quadruple perovskite HoCu3Fe4O12(100) surface by r²SCAN → surface energy 1.4 J/m²
Zr2N (zirconium nitride) [P42/mnm], (201) face by r2SCAN+rVV10 → surface energy 2.6 J/m²
intermetallic Nd4Cu3Bi8 [P-4m2] by r2SCAN+rVV10 → density 10.08 g/cm^3, E_compound − E_competing phases 17 meV/atom, density of states at the Fermi energy 0.33 per eV per atom
Cu2CdGeSe3S [Cm] by HSE → formation energy from the elements -0.5 eV/atom
Li2HgSnSe4 (lithium mercury tin selenide) [Pc] by r2SCAN+rVV10 → total magnetic moment per atom 0.0 Bohr magnetons per atom
UMoC2 (uranium molybdenum carbide) [Pnma] by r²SCAN → volume 13 Å^3/atom; vs experiment: volume 12.54 Å³/atom (diffraction)
Y2InGe2 (yttrium indium germanide) [P4/mbm], (310) face by r²SCAN → surface energy 0.9 J/m²
BaMgO2 (barium magnesium oxide) [Cmcm], (010) face by the study of adsorption in HSE06+D4 (starting from r2SCAN's structures) (remark: at this coverage) → HSE06+D4 adsorption energy of hydrogen 0.318 eV
HfTaCN [P4/mmm] by r²SCAN → volume 11 Å^3/atom
rock-salt thulium nitride by r²SCAN (remark: 4f levels left out) → theoretical lowest direct bandgap 1.00 eV
Fe6Ga2Al [P-3m1] by r²SCAN → total magnetic moment per atom 1.7 Bohr magnetons per atom
SrY2Se3 (strontium yttrium selenide) [P-3m1] by r²SCAN → density 5.38 g/cm^3, E_compound − E_competing phases 11 meV/atom, crystal binding energy relative to isolated atoms 5.06 eV/atom, density of states at the Fermi energy 0.34 per eV per atom
Au2Ga2Sb (gold gallium antimonide) [P63/mmc], V_{Ga}⁰ by r²SCAN → change in total supercell magnetisation on introducing a vacancy 0.00 μ_B
Ir32PdIn15B32 (iridium palladium indium boride) [C2/m] by r²SCAN → density 13.77 g/cm^3, E_compound − E_competing phases 11 meV/atom, crystal binding energy relative to isolated atoms 6.06 eV/atom, density of states at the Fermi energy 0.24 per eV per atom
CaTi3O7 [Pnma] by r²SCAN → density 3.37 g/cm^3, E_compound − E_competing phases 92 meV/atom, crystal binding energy relative to isolated atoms 6.57 eV/atom
La6P2Se3S [C2/m], (100) surface by the study of adsorption in HSE06+D4 (starting from r2SCAN's structures) → HSE06+D4 adsorption energy of hydrogen -0.08 eV
zircon-type neodymium chromate(V) by r²SCAN → volume 14 Å^3/atom; vs experiment: volume 14.26 Å³/atom (diffraction)
chalcopyrite silver aluminum sulfide by r²SCAN → formation energy of the most stable exchange antisite pair 2.16 eV
Sr3Ga2O6 (strontium gallium oxide) [R-3m] by r²SCAN → density 4.64 g/cm^3, E_compound − E_competing phases 53 meV/atom, crystal binding energy relative to isolated atoms 5.17 eV/atom
KYSiS4 [P21], (012) surface by r²SCAN → surface energy 0.3 J/m²
Sc2TeO6 [P42/mnm] by r²SCAN → modulus of rigidity 96 GPa, Young's modulus (Y) 247 GPa
intermetallic MgPdIn3(001) surface [P21/c] by r2SCAN+rVV10 → work function 4.1 eV
intermetallic DyCr4Al8 [I4/mmm] by r2SCAN+rVV10 → elongation ratio of the Wulff shape 1, Wulff shape flatness 1, fraction of the Wulff shape covered by the predominant {hkl} family 28 %, area-weighted mean surface energy from the Wulff construction 1.82 J/m², formation energy of a 5 nm nanoparticle -0.073 eV/atom, Wadell sphericity of the Wulff polyhedron 0.96
HgCd4Te5 [R3m] by r2SCAN+rVV10 → theoretical lowest direct bandgap 0.61 eV; vs experiment: HgCd4Te5 (alloy, F-43m): band gap 1.05 eV (300 K, optical transmission)